hexagonal La<sub>2</sub>O<sub>3</sub> was studied in SCAN, Reuss's bound, as under hydrostatic pressure, where its incompressibility equals 117 GPa. Measurements on it find a bulk modulus of 113 GPa (A-type hexagonal).
KCN [Pmmn, #59] was studied in revTPSS, Reuss's bound, as under hydrostatic pressure, where its incompressibility equals 14 GPa. Experiment gives KCN (NaCl type, Fm-3m) a bulk modulus of 14.3 GPa.
LiLuF<sub>4</sub> [I4<sub>1</sub>/a, #88] was studied in PET-MAD, Reuss's bound at 300 K, on a structure that the potential relaxed and DFT didn't, where its incompressibility equals 80 GPa. Experimentally, LiLuF4 (I41/a) has a bulk modulus of 85 GPa (tetragonal I4_1/a, Birch-Murnaghan fit to experimental P-V data).
Within GGA-PBEsol, FeAl [Pm-3m, #221] is found to have an incompressibility of 191 GPa. As measured, it has a bulk modulus of 152 GPa.